GdYBi22Cu8O48 (space group C2) by r2SCAN+U (remark: the magnetic order is undecided) → maximum atomic magnetic moment μ_max 6.87 μB, μ_0M_s 0.07 T, energy gain of the FM state over the most stable alternative spin configuration 0.0 meV per magnetic atom
nickel (space group P63/mmc) by r²SCAN → maximum atomic magnetic moment μ_max 0.82 μB, μ_0M_s 0.81 T, unsigned degree of spin polarisation at EF 78 %, energy gain of the FM state over the most stable alternative spin configuration 57 meV per magnetic atom; vs expt.: Ni (Fm-3m): ordered moment = 0.6 μB (for Ni, reduced to saturation at 0 K), saturation magnetisation = 0.609 T (300 K)
Ba12Ni2Bi5Te (space group Pm) by r2SCAN+rVV10 → maximum atomic magnetic moment μ_max 0.59 μB, μ_0M_s 0.04 T, unsigned degree of spin polarisation at EF 56 %, energy gain of the FM state over the most stable alternative spin configuration 4 meV per magnetic atom
Sr2FeTiO6 (space group P4/mmm) by r2SCANh (remark: the magnetic order is undecided) → maximum atomic magnetic moment μ_max 3.41 μB, μ_0M_s 0.40 T, energy gain of the FM state over the most stable alternative spin configuration 1 meV per magnetic atom
Sc2CuAs (space group Cmcm) by r²SCAN (remark: the magnetic order is undecided) → maximum atomic magnetic moment μ_max 0.07 μB, μ_0M_s 0.04 T, unsigned degree of spin polarisation at EF 1 %, energy gain of the FM state over the most stable alternative spin configuration 0.0 meV per magnetic atom
MgNiIr5CdB2 (space group P2/m) by HSE → maximum atomic magnetic moment μ_max 1.13 μB, μ_0M_s 0.04 T
CrNb4S4 (space group I4/m) by r²SCAN → maximum atomic magnetic moment μ_max 1.73 μB, μ_0M_s 0.00 T, unsigned degree of spin polarisation at EF 0.00 %, energy gain of the FM state over the most stable alternative spin configuration -13 meV per magnetic atom
manganese difluoride (space group P-3m1) by r2SCAN+rVV10 (remark: the magnetic order is undecided) → maximum atomic magnetic moment μ_max 4.26 μB, μ_0M_s 1.51 T, energy gain of the FM state over the most stable alternative spin configuration -1 meV per magnetic atom; vs expt.: MnF2 (rutile, P42/mnm): ordered moment = 5 μB (for Mn)
BaIrSi (space group P4/nmm) by vdW-DF-cx → maximum atomic magnetic moment μ_max 0.05 μB, μ_0M_s 0.04 T, unsigned degree of spin polarisation at EF 29 %
Ba2NiPtO6 (space group Fm-3m) by r2SCAN+U → maximum atomic magnetic moment μ_max 1.74 μB, μ_0M_s 0.36 T, unsigned degree of spin polarisation at EF 100 %, energy gain of the FM state over the most stable alternative spin configuration 23 meV per magnetic atom
NbFe6Ge6 (space group Immm) by r²SCAN → maximum atomic magnetic moment μ_max 2.51 μB, μ_0M_s 0.00 T, unsigned degree of spin polarisation at EF 0.00 %, energy gain of the FM state over the most stable alternative spin configuration -22 meV per magnetic atom; vs expt.: NbFe6Ge6 (P6/mmm): ordered moment = 2.05 μB (for Fe, 2 K, powder neutron diffraction)
Co(H2PO2)Cl·H2O (space group Pbca) by r2SCAN+U+rVV10 → maximum atomic magnetic moment μ_max 2.61 μB, μ_0M_s 0.00 T, energy gain of the FM state over the most stable alternative spin configuration -3 meV per magnetic atom
Y4PtS2 (space group Cmcm) by r²SCAN (remark: the magnetic order is undecided) → maximum atomic magnetic moment μ_max 0.04 μB, μ_0M_s 0.03 T, unsigned degree of spin polarisation at EF 6 %
CaNi7Pt48Zn7Sn (space group F-43m) by r²SCAN (remark: the magnetic order is undecided) → maximum atomic magnetic moment μ_max 1.19 μB, μ_0M_s 0.15 T, unsigned degree of spin polarisation at EF 0.00 %
ZrTiNbO6 (space group P21/c) by r²SCAN (remark: the magnetic order is undecided) → maximum atomic magnetic moment μ_max 0.42 μB, μ_0M_s 0.12 T, unsigned degree of spin polarisation at EF 100 %, energy gain of the FM state over the most stable alternative spin configuration 2 meV per magnetic atom
Cr5O12 (space group Ia-3d) by r2SCAN+U → maximum atomic magnetic moment μ_max 2.32 μB, μ_0M_s 0.00 T, energy gain of the FM state over the most stable alternative spin configuration -11 meV per magnetic atom
Mn4Al4Ge (space group P4/nmm) by r²SCAN (remark: the magnetic order is undecided) → maximum atomic magnetic moment μ_max 3.15 μB, μ_0M_s 0.00 T, unsigned degree of spin polarisation at EF 0.00 %, energy gain of the FM state over the most stable alternative spin configuration -35 meV per magnetic atom
Ni3Pt13Cu2 (space group P-31m) by r²SCAN → maximum atomic magnetic moment μ_max 1.14 μB, μ_0M_s 0.20 T, unsigned degree of spin polarisation at EF 8 %, energy gain of the FM state over the most stable alternative spin configuration 16 meV per magnetic atom
corundum-type V2O3 (space group R-3c) by r²SCAN (remark: the magnetic order is undecided) → maximum atomic magnetic moment μ_max 1.37 μB, μ_0M_s 0.00 T; vs expt.: ordered moment = 1.2 μB (for V)
KCr2O4 (space group P21/m) by r2SCAN+U (remark: the magnetic order is undecided) → maximum atomic magnetic moment μ_max 2.15 μB, μ_0M_s 0.63 T, unsigned degree of spin polarisation at EF 100 %, energy gain of the FM state over the most stable alternative spin configuration 0.2 meV per magnetic atom
La12PuIr5O36 (space group P-1) by r²SCAN → maximum atomic magnetic moment μ_max 1.13 μB, μ_0M_s 0.04 T, energy gain of the FM state over the most stable alternative spin configuration -12 meV per magnetic atom
Rb2Sr2Ca5 (space group Cmcm) by r2SCAN+rVV10 → maximum atomic magnetic moment μ_max 0.04 μB, μ_0M_s 0.01 T, unsigned degree of spin polarisation at EF 14 %, energy gain of the FM state over the most stable alternative spin configuration 10 meV per magnetic atom
Cu3HfTa6O19 (space group P63/m) by r²SCAN (remark: the magnetic order is undecided) → maximum atomic magnetic moment μ_max 0.26 μB, μ_0M_s 0.03 T, unsigned degree of spin polarisation at EF 100 %, energy gain of the FM state over the most stable alternative spin configuration 0.0 meV per magnetic atom
Ba2ZnTaO6 (space group Fm-3m) by r²SCAN → maximum atomic magnetic moment μ_max 0.16 μB, μ_0M_s 0.09 T, unsigned degree of spin polarisation at EF 89 %, energy gain of the FM state over the most stable alternative spin configuration 30 meV per magnetic atom